{"compound": "MoSmTe5", "space_group": "P-1, #2", "method": "r²SCAN", "remark": "4f moments left out", "magnetic moment [Bohr magnetons per atom]": 0.0}
{"compound": "ZrYNaS4", "space_group": "Imma, #74", "method": "HSE", "calculated energy band gap [eV]": 2.1}
{"compound": "Mo6CuS8", "space_group": "R-3, #148", "method": "derived from a Pourbaix diagram (r²SCAN, with tabulated energies of ions and oxides)", "highest energy above the Pourbaix hull per Mo atom at pH 0 for potentials from −0.2 to 0.2 V [eV]": 0.63}
{"compound": "LaScOSe2", "space_group": "P21/m", "method": "r²SCAN", "electronic part of the relative permittivity at the r²SCAN level": 6.49}